Calculated properties

BaSnO₂S (P4/mmm), P = 10 GPa; DFT-r2SCAN; density of states at the Fermi energy 0.014 states/eV per atom
M-type LuTaO4 (C2/c); MACE-MPA-0 (machine-learned potential); ΔE (vs. P2/c phase) 12.00 meV atom⁻¹
ilmenite-type manganese(II) titanate, biaxially strained by -1.5% in the (0001) plane; DFT-PBEsol; average volume per atom 10.4 Å³ per atom; vs experiment: unstrained MnTiO3 (R-3): volume 10.89 Å³/atom (diffraction)
AuGa₃ (Pm3̄n); PET-OMat-S (machine-learned potential); formation energy per atom -0.04 eV atom⁻¹
ZrGe₃Si₂N₈ (C2), biaxially strained by -1.5% in the (001) plane; PET-OMAD-S (machine-learned potential); energy difference ΔE with respect to the unstrained lattice 5.491 meV atom⁻¹; average of the two in-plane principal stresses (tension taken as positive) -5.369 GPa
Al2TeO6 (P42/mnm); MACE-MPA-0 (machine-learned potential); lowest q = 0 optical phonon frequency ν_opt (minus sign if imaginary) 139.0 cm⁻¹
BaPbZr₂O₆ (Amm2); DFT-PBE; conduction-band effective mass 0.64 mₑ
TaSiC₂ (P3m1), P3m1 configuration, 25% heteroatomic pairs; SevenNet-0 (machine-learned potential); energy difference ΔE with respect to the P63mc ordered configuration -39.83 meV atom⁻¹